Calculated properties

When ScHfNiRh5 (P4/mmm) is calculated with DFT (r2SCAN) (remark: the magnetic order is undecided), the net magnetization is 0.0 μB per atom. When α-NaNH2 (Fddd) is calculated with DFT (r2SCAN), the mean atomic volume is 11 Å3/atom. When it is measured, the volume is 11.79 Å³/atom (diffraction). When TlC2O2 (C2/m) is calculated with r²SCAN+rVV10, the static dielectric constant ε_0 is 10. When MoTaS4 (#160) is calculated with r²SCAN+rVV10, the calculated E_g is 0.0 eV.